DFT results

FeCo₄Ni₈ (space group C2/m), at 4 GPa by HSE12 → calculated band gap 0.0 eV
ordered Sn₀.₆Si₀.₄ (space group R3m) by AM05 → calculated band gap 0.0 eV
Ni₆CuCo (space group P4/mmm) by WC → magnetic moment 0.7 μB/atom
chalcopyrite copper indium diselenide (space group I-42d), shear strain of +5.4% between the [001] and [100] directions by r²SCAN → energy relative to the unstrained cell 7.462 meV/atom, shear stress 1.792 GPa
NbW₄V₅ (space group P4/mmm), cell parameters taken from NbW₄Mo₅ by r²SCAN → mean distance to the nearest neighbour 2.725 Å, mean distance from the V site to its 8 nearest neighbours 2.746 Å
Sb₂Te₃ (antimony telluride) (space group R-3c) by B1WC → volume 34 Å³/atom [measured: Sb2Te3 (R-3m): volume = 31.97 Å³/atom (302 K, diffraction)]
Na₂CuSbS₄ (space group Pmm2) by PBEsol (remark: doubtful: it relaxed to a cell whose proportions differ from the given one's by over 8%) → density of states within about 0.4 eV of the Fermi level 0.538 states/eV per atom, spin polarisation near the Fermi level -15.61 %, largest spin moment on one atom 0.203 μB, energy relative to the I-42m order 120.4 meV/atom
MgO (magnesium oxide) by PBEsol → volume 9 Å³/atom [measured: volume = 9.34 Å³/atom (diffraction)]
Rh3ReAs4 (space group Pm), -1% biaxial strain in the (001) plane by r²SCAN → lattice constant a 5.628 Å, lattice constant b 3.492 Å, lattice constant c 6.321 Å, density 10.62 g/cm³, mean distance to the nearest neighbour 2.441 Å, shortest distance from Rh to its first shell of neighbours 2.448 Å
Sr₂TeCl₂ (space group P-3m1) by HSE06+D3(BJ) → calculated smallest direct gap 4.327 eV
TiIr (space group Pmma) by r²SCAN → density 13.39 g/cm³, mean distance to the nearest neighbour 2.636 Å, lattice constant a 13.42 Å, lattice constant b 2.941 Å, lattice constant c 4.525 Å, mean distance from the Ti site to its 12 nearest neighbours 2.794 Å
ordered Mg₀.₂Zn₀.₈Se₀.₄Te₀.₆ (space group R3m), uniaxial strain ε = -2% along [11-20] by HSE06 → calculated smallest direct gap 1.523 eV
Ni3B2 (space group Imma) by PBEsol → volume 9 Å³/atom
GdH₃ (gadolinium trihydride) (space group P6₃/mmc), (0001) biaxial strain, ε∥ = +2%, ε⊥ = 0 by HSE06 → calculated band gap 0.0 eV [measured: GdH3 (P-3c1): optical gap = 2.55 eV (at an unstated temperature, by optical transmission, on a film)]
Y2ZnSb4 (space group P-4m2) by r²SCAN → volume 26 Å³/atom
PbBe₃S₃Se (space group Pmm2) by r²SCAN → hole mass (harmonic mean over directions) 0.519 m_e
MoZn (space group I4/mmm), -1% (100) biaxial strain by r2SCAN+rVV10 → volume 15 Å³/atom
In₇P₃As₃Sb (space group Imm2) by HSE06 → calculated band gap 0.5 eV
C₂N₄O₄Te₃ (space group C2/c), at 6 GPa by rVV10 (remark: doubtful: the cell isn't fully relaxed) → calculated band gap 0.0 eV
AgZnGaS3 (space group Cm), -2% biaxial strain in the (001) plane by PBEsol (remark: doubtful) → hole mass (harmonic mean over directions) 0.962 m_e
Ta₄ReTe₁₀ (space group Cm), -2% (001) biaxial strain by r2SCAN+rVV10 → volume 26 Å³/atom
Ga₂Al₄P₅As (space group P3m1) by PBEsol+SOC → calculated smallest direct gap 1.554 eV
ordered Hf₀.₈Zr₀.₂S₀.₂Se₁.₈ (space group P3m1) by r2SCAN+D3(BJ)-ATM → volume 25 Å³/atom
Cd2Pb3Sn3S8 (space group Pmm2), +1.5% uniaxial strain along [100] by HSE06 → calculated smallest direct gap 0.240 eV
YbAg₂ (space group Fd-3m) by TPSS (remark: 4f levels left out) → calculated band gap 0.0 eV
Ca₃HfMn₂O₉ (space group P-3m1) by SevenNet-l3i5 (machine-learned potential) → lowest optical phonon at the zone centre (negative if imaginary) -182.2 cm⁻¹
Sc₃HfAg₄ (space group I4/mmm), ordered I4/mmm structure with 50% unlike-atom pairs by r2SCAN+SOC (remark: doubtful: it includes the strain energy of another functional's geometry) → formation energy -0.2 eV/atom
MgBe₃S₃Se (space group Pmm2), cell parameters taken from CdBe₃S₃Se by PBEsol → elastic Debye temperature 497.0 K
Ti₂Ta₂Nb₂C₃ (space group C2/m), uniaxial strain ε = -1.5% along [100] by TASK → density of states within about 0.2 eV of the Fermi level 0.378 states/eV per atom
MoZrN₂ (space group P-6m2) by MACE-MPA-0 (machine-learned potential) (remark: doubtful: it relaxed to a cell whose proportions differ from the given one's by over 8%) → formation energy -0.9 eV/atom
C₁₀H₁₀Cl₄N₂Pt (space group C2/m), at 1.5 GPa by r2SCAN+D3(BJ) → lattice constant a 9.825 Å, lattice constant b 11.50 Å, lattice constant c 6.651 Å, density 2.839 g/cm³, mean distance to the nearest neighbour 1.321 Å, shortest distance from C to its first shell of neighbours 1.077 Å [measured: C10H10Cl4N2Pt (C2/m): b = 11.695 Å (single crystal, 173 K, single-crystal X-ray diffraction, on the paper's own axes)]
Ba3Sn2GeF18 (space group R32) by r²SCAN → density 4.263 g/cm³, mean distance to the nearest neighbour 2.007 Å, lattice constant a 9.531 Å, lattice constant c 15.81 Å, mean distance from the Ba site to its 6 nearest neighbours 2.646 Å